Computed values

bcc hafnium metal by DFT-PBEsol -> density of states N(E) averaged over approximately E_F ± 0.2 eV 1.793 states/eV per atom, mean Fermi velocity ⟨v_F⟩ 4.117 10⁵ m/s
orthorhombic gadolinium gallium phosphide Gd5Ga2P (space group Amm2, orthorhombic) by PBE+U -> magnetic moment 4.76 μ_B/atom
rhombohedral Ti2Ni3Cu3 intermetallic (space group R32, rhombohedral) by DFT-r2SCAN -> mean atomic volume 12.2 A^3/atom
triclinic C10H7F2N3O (space group P-1, triclinic) by rVV10 -> theoretical lowest direct band-gap energy E_dir 3.118 eV
hexagonal CrAl2 intermetallic (space group P6/mmm, hexagonal) by DFT-PBEsol -> mean atomic volume 13.5 A^3/atom
Ti6In2N (space group P4/mmm) by DFT-r2SCAN -> E_form -0.63 eV/atom
cubic cadmium titanium oxide Cd6TiO8 (space group Fm-3m, cubic) by B1WC -> theoretical lowest direct band-gap energy E_dir 1.439 eV
MgSiO3 post-perovskite (space group Cmcm), -1.2% uniaxial strain along [100] by DFT-PBEsol -> mean atomic volume 8.1 A^3/atom; vs lab value: unstrained MgSiO3 (Pbca): volume 10.39 Å³/atom (diffraction)